formula	space group	case	theory	remark	result	lab value
GaLaSe$_{2}$	No. 31	-	DFT-HSE06	-	frequency of the lowest Γ-point optical mode (negative values denote imaginary frequencies) 50.62 cm^-1	-
SrAg5	P6/mmm	-	DFT-HSE06	-	frequency of the lowest Γ-point optical mode (negative values denote imaginary frequencies) 49.07 cm^-1	-
gamma-WO$_{3}$	-	-	B3LYP	-	calculated E$_{g}$ 3.02 eV	band gap = 2.75 eV (crystalline)
MnCuFe2Pt2Ni6	I4mm	-	DFT-r2SCAN	-	Voigt-Reuss-Hill Poisson ratio ν$_{VRH}$ 0.371; polycrystalline longitudinal sound velocity 4.768 km s⁻¹; transverse wave speed c$_{T}$ in a polycrystalline solid 2.158 km s⁻¹; Debye temperature from elastic constants 316.0 K	-
Al$_{2}$VNb$_{5}$	No. 139	-	DFT-r2SCAN	-	formation energy from the elements -0.17 eV per atom	-
Pt$_{6}$TiHf$_{2}$Sr$_{3}$	No. 65	-	AM05	doubtful: it includes the strain energy of another functional's geometry	formation energy from the elements -0.80 eV per atom	-
Ba$_{2}$N$_{2}$F	No. 15	-	DFT (LDA)	doubtful: it includes the strain energy of another functional's geometry	formation energy from the elements -1.86 eV per atom	-
InPt$_{5}$Si	No. 123	-	TM	-	volume 15.7 Å^3/atom	-
ZnHgCdSe$_{3}$	No. 8	-	PET-OMAD-S (machine-learned potential)	-	G$_{Hill}$ 17.68 GPa; VRH Young's modulus 47.77 GPa; largest normal-mode wavenumber at the simulation cell's Brillouin-zone center 215.2 cm^-1; mixing energy relative to Hg$_{2}$ZnSe$_{3}$ and Cd$_{2}$ZnSe$_{3}$ in the P3m1 structure 1.874 meV atom⁻¹; Voigt-Reuss-Hill Poisson ratio ν$_{VRH}$ 0.351; polycrystalline longitudinal sound velocity 3.451 km s⁻¹	-
Hf$_{2}$GeN$_{4}$	No. 122	uniaxially strained by -2.4% along [001]	DFT (LDA)	-	energy relative to the unstrained structure 6.390 meV atom⁻¹; uniaxial stress (tension positive) -6.933 GPa	-
Al$_{2}$ZnTa	No. 119	-	DFT-HSE06	-	frequency of the lowest Γ-point optical mode (negative values denote imaginary frequencies) 137.8 cm^-1	-
Rh$_{2}$B	No. 58	-	DFT-PBEsol	-	volume 11.7 Å^3/atom	-
Zn$_{2}$Pb$_{3}$Se$_{2}$Te$_{3}$	No. 8	-	DFT-PBEsol	doubtful: the gap is so narrow that the bands may be inverted	average electron effective mass 0.20 m_e	-
Cd$_{3}$MnO$_{4}$	No. 47	-	MS-PBEl	-	calculated E$_{g}$ 0.00 eV	-
Co$_{3}$Mn	No. 221	-	DFT-r2SCAN	-	N(E) within ~0.2 eV of E$_{F}$ 0.753 states/eV per atom; average v$_{F}$ 3.261 10⁵ m/s; electron spin polarization in an energy window around E$_{F}$ -58.70 %; maximum spin magnetic moment on a single atom 3.570 Bohr magnetons	Co0.75Mn0.25 (alloy, Fm-3m): ordered moment = 0.6 μB (for Co, average moment)
Al$_{2}$NP	No. 8	-	DFT-PBEsol	-	formation energy from the elements -0.83 eV per atom	-